Calculated properties

Within GGA-PBEsol, Ta2W2CN3 (Imm2) (+2.4% uniaxial strain along [100]) is found to have a calculated energy band gap of 0.0 eV.

AuGaHfSc (F-43m, cubic) was studied in r²SCAN, where its calculated energy band gap equals 0.0 eV.

CdO6Zn5 (P3m1, trigonal) (external pressure of 16 GPa) was studied in r2SCAN+rVV10, where its calculated energy band gap equals 0.5 eV.

Within GW (G₀W₀@PBE), zinc-blende AsGa is found to have a calculated energy band gap of 1.4 eV. As measured, AsGa (F-43m) has a band gap of 1.42 eV (zincblende, 300 K, spectroscopic ellipsometry).

Within GLLB-SC, Cd3Te4Zn (Cm, monoclinic) (ε_biax = +3% in the (001) plane) is found to have a calculated energy band gap of 1.1 eV.

AgW3 (P2/m, monoclinic) (ε_biax = +3% in the (010) plane) was studied in GGA-PBE, where its calculated energy band gap equals 0.0 eV.

Within HSE, wurtzite AlN (-1.6% strain applied along the [0001] axis) is found to have a calculated energy band gap of 5.3 eV. When unstrained AlN (2H, P63mc) is measured, the band gap is 6.2 eV (direct).

Within DFT-LDA, AuNi3PtZn3 (P-4m2, tetragonal) (ε_biax = -0.8% in the (100) plane) is found to have a calculated energy band gap of 0.0 eV.

Within r²SCAN, CoCuSi2 (Pmn2_1, orthorhombic) (in the unit cell of CoCuGe2) is found to have a calculated energy band gap of 0.0 eV.

Within GW (G₀W₀@PBE), Pb2STe (P3m1) is found to have a calculated energy band gap of 0.2 eV.

Within HSE, Be2BiI (P3m1) is found to have a calculated energy band gap of 0.3 eV.

Within GGA-PBEsol, GeI2LaY (R3m, rhombohedral) is found to have a calculated energy band gap of 0.2 eV.

Within PBE+D4+U, BaEuSi4 (P-3m1, trigonal) is found to have a calculated energy band gap of 0.0 eV.

Within PBE0@PBE, Ga4Te3Se (P-6m2) is found to have a calculated energy band gap of 1.1 eV.

AuO2 (Fmmm) (started as Fmmm (form 1)) was studied in r²SCAN, where its calculated energy band gap equals 0.0 eV.

Ca3AsP (Pm-3m) was studied in r2SCANh, where its calculated energy band gap equals 1.1 eV.

Within GGA-PBE, Ni5PdSn2 (Pmm2, orthorhombic) (in the unit cell of PdAg5Sn2) is found to have a calculated energy band gap of 0.0 eV.

Within r2SCAN+D3(BJ), Ruddlesden-Popper O4SnSr2 (I4/mmm, tetragonal) (ε_biax = -2.4% in the (100) plane) is found to have a calculated energy band gap of 3.9 eV. Experimentally, unstrained O4SnSr2 (Cmce) has an optical gap of 4.6 eV (roughly, at an unstated temperature, by optical absorption).

Within GGA-PBE, C8Si7Sn (R3m, rhombohedral) (ε_biax = +1% in the (0001) plane) is found to have a calculated energy band gap of 0.5 eV.

Within DFT-LDA, Mo4S4Se3Te (P3m1, trigonal) (ε_biax = +2.25% in the (0001) plane) is found to have a calculated energy band gap of 0.0 eV.

δ-Ga2O3 was studied in HSEsol, where its calculated energy band gap equals 4.1 eV. Experimentally, Ga2O3 (beta (monoclinic), C2/m) has a band gap of 4.7 eV (XPS O 1s energy loss).

Ti2TaVSi4 (Pmmm) was studied in LDA+SOC, where its calculated energy band gap equals 0.0 eV.

B2 AlRu (-1% strain applied along the [111] axis) was studied in GGA-PBEsol, where its calculated energy band gap equals 0.0 eV. As measured, unstrained AlRu (Pm-3m) has a band gap of 0 eV (metallic, no gap).

Within PBE+U, cubic perovskite FeO3Sr is found to have a calculated energy band gap of 0.0 eV. When FeO3Sr (Pm-3m) is measured, the band gap is 0.0 eV (film, ellipsometry).

SSeZn2 (P-4m2, tetragonal) was studied in GW (G₀W₀@PBE), where its calculated energy band gap equals 2.4 eV.

Within HSE06@PBE, AgAlO2 (Pna21) (+1.2% biaxial strain in the (010) plane) is found to have a calculated energy band gap of 2.4 eV. In the lab, unstrained AgAlO2 (orthorhombic β, Pna21) shows a band gap of 2.95 eV.

Within r²SCAN, NbRu3TaTi (Pmm2, orthorhombic) (external pressure of 2 GPa) is found to have a calculated energy band gap of 0.0 eV.

LaLuY2O6 (P3m1) (-1.5% biaxial strain in the (0001) plane) was studied in HSE06@PBE, where its calculated energy band gap equals 5.9 eV.

Mg3O8Zn5 (Imm2, orthorhombic) (ε_biax = +1.5% in the (010) plane) was studied in DFT-LDA, where its calculated energy band gap equals 1.5 eV.

NbW2Mo (Pmmm) (-1.5% biaxial strain in the (001) plane) was studied in PW91, where its calculated energy band gap equals 0.0 eV.

Within GW (G₀W₀@PBE), ScGaAl2N4 (P-42m) is found to have a calculated energy band gap of 4.2 eV.

CuAu-ordered AsGa2Sb (P-4m2, tetragonal) (ε_biax = -0.5% in the (001) plane) was studied in HSE, where its calculated energy band gap equals 0.4 eV. When unstrained GaAs0.5Sb0.5 (alloy, F-43m) is measured, the band gap is 0.81 eV.